MACE-MPA-0 (machine-learned potential) predicts that InRuF4 (space group P-43m) has a V/N of 19.9 Å3/atom. PBE gives Ga3P2Sb (space group P3m1) a V/N of 23.7 Å3/atom. PBEsol gives HfGe (space group P-3m1) a V/N of 19.8 Å3/atom. PET-OMAD-S (machine-learned potential) gives TiNb3Si2C6 (space group P3m1) a V/N of 12.6 Å3/atom. PET-OMAD-S (machine-learned potential) gives Ga2AlP3 (space group P3m1) a V/N of 20.2 Å3/atom. GFN1-xTB (tight binding) predicts that In3P2As (space group C222) has a V/N of 27.0 Å3/atom. PET-OMat-S (machine-learned potential) gives wurtzite gallium arsenide (space group P63mc) a V/N of 23.8 Å3/atom. In the lab, GaAs (F-43m) shows a volume of 22.59 Å³/atom (diffraction). Stillinger-Weber (force field) gives CdHgZnS3 (space group P3m1) a V/N of 23.1 Å3/atom.